- cesium hexafluorobromate(V) (CsBrF6) (space group R-3m, no. 166): PET-MAD-S 1.6 (machine-learned potential) mean atomic volume 18.5 A^3/atom; vs measured: CsBrF6 (R-3): volume = 17.48 Å³/atom (diffraction)
- SnGe11 (space group P-4m2, no. 115), boron atom occupying a germanium lattice site (site 1 of 6), substituted fraction x = 1/44: DFT-HSE06 ΔE_sub 1.33 eV